Calculated properties

Compound & Space group & System & Theory & Remark & Result & experiment \\
\hline
rock-salt titanium monocarbide & Fm-3m, cubic & Hf dopant on a Ti site, 1 in 16 & r²SCAN & - & lattice parameter along the a axis 4.355 Å; mean dopant–neighbour distance over the 6 closest atoms 2.223 Å; change in cell volume per atom 1.540 % & - \\
t-hafnium dioxide(100) surface & - & 3.5 Å film & DFT-LDA & - & average distance from each atom to its closest neighbor 1.968 Å; distance between the top and bottom atomic planes of the slab 1.869 Å; min. internuclear distance 1.968 Å & - \\
M'-YTaO4 & P2/c & (010) surface, 16.6 Å film & HSE06@PBE & - & conduction band minimum below the vacuum level 2.8 eV & - \\
NaCl (table salt) & - & (110) facet, 4.0 Å film & GGA-PBEsol & - & ionization potential (IP) 6.5 eV & NaCl (Fm-3m): ionisation energy = 8.54 eV (photoelectric threshold) \\
Ni3TeO6 (trinickel tellurate) & R3, rhombohedral & Fe dopant on a Ni site (site 3 of 3), 1 in 12 & GGA-PBE & - & lattice parameter along the a axis 5.152 Å; c lattice constant 14.01 Å; mean dopant–neighbour distance over the 6 closest atoms 2.089 Å; change in cell volume per atom 0.691 % & - \\
tetragonal magnesium dihydride(001) surface & - & 6.0 Å film & r²SCAN & - & ionization potential (IP) 5.9 eV & - \\
As2SSe2 & Cm & sheet, 2 layers & r2SCAN+D3(BJ) & doubtful & conduction band minimum below the vacuum level 4.3 eV & - \\
ZrO2 & P42/nmc & (100) surface, 7.2 Å film & r2SCAN+rVV10 & doubtful: it includes the strain energy of another functional's geometry & surface energy 1.4 J/m2 & ZrO2 (tetragonal, P42/nmc): mean surface energy = 0.9 J/m² (powder, nanostructure, surface enthalpy, nanocrystalline, area from XRD crystallite size, oxide melt solution calorimetry) \\
monoclinic Bi2Pd(010) surface & - & 8.7 Å film & r²SCAN & - & electronic DOS in a window of about ±0.2 eV centered on the Fermi energy 0.501 states/eV per atom & - \\
monoclinic aluminium niobate & - & - & GGA-PBE & - & theoretical band-gap energy 3.6 eV & - \\
In2O3 (indium sesquioxide) & C2/m, monoclinic & - & r²SCAN & - & min. internuclear distance 2.063 Å & - \\
ordered ZnTe0.5Se0.5 & P-4m2, tetragonal & - & DFT-LDA & - & theoretical band-gap energy 0.8 eV & ZnTe0.5Se0.5 (alloy, F-43m): band gap = 2.3 eV \\
CuPt-type In0.5Al0.5P & - & Pb dopant on an In site, 1 in 7 & GGA-PBEsol & doubtful: it includes the strain energy of another functional's geometry & substitution energy 1.7 eV & - \\
HfZrO4 & Pmmn & (100) surface, 5.4 Å film & PBE0@PBE & - & theoretical band-gap energy 5.1 eV & - \\
rhombohedral antimony(III) selenide & - & two-dimensional crystal, 1 layer & PBE+D4 & - & ionization potential (IP) 5.4 eV & Sb2Se3 (orthorhombic, Pbnm setting, Pnma): ionisation energy = 5.13 eV ((100) face, XPS valence band edge and secondary electron cut-off) \\
TiW2 & Fmmm & (001) surface, 20.0 Å film & GGA-PBEsol & - & surface energy 3.3 J/m2 & - \\
CuI (cuprous iodide) & P3m1, trigonal & two-dimensional crystal, 1 layer & PBE+D3(BJ) & - & direction-averaged hole mass m_h (harmonic mean) 0.540 m_e & - \\
ordered Cd0.5Hg0.5Cl2 & C2/m, monoclinic & - & PBE+D3(BJ) & - & average volume per atom 26 A^3/atom & - \\
ordered Zn0.5Hg0.5Se0.5Te0.5 & Pmm2, orthorhombic & neutral Se vacancy defect, under +0.5% of biaxial strain in the (100) plane ({100} on the underlying tetragonal axes), 32-atom cell, from the pure elements & vdW-DF-cx & doubtful: it includes the strain energy of another functional's geometry & E_form 2.6 eV & - \\
ScAlN2 & R-3m & (10-10) surface, 3.5 Å film & GGA-PBEsol & - & conduction band minimum below the vacuum level 2.7 eV & - \\
TaV4Cr & F-43m & Zr substituting for Ta, 1 in 4 & GGA-PBE & - & lattice parameter along the a axis 7.017 Å; mean dopant–neighbour distance over the 16 closest atoms 2.973 Å; change in cell volume per atom 1.204 % & - \\
ordered W0.5Mo0.5S0.5Te1.5 & P3m1, trigonal & neutral Te vacancy defect (site 2 of 3), 24-atom cell & GGA-PBE & - & theoretical occupied-unoccupied gap 0.148 eV & - \\
TiN (titanium mononitride) & - & - & PW91 & - & electronic DOS in a window of about ±0.4 eV centered on the Fermi energy 0.400 states/eV per atom & - \\
WZ aluminium arsenide(11-20) surface & - & 6.0 Å film & GGA-PBEsol & - & average distance from each atom to its closest neighbor 2.435 Å; distance between the top and bottom atomic planes of the slab 4.443 Å; min. internuclear distance 2.411 Å & - \\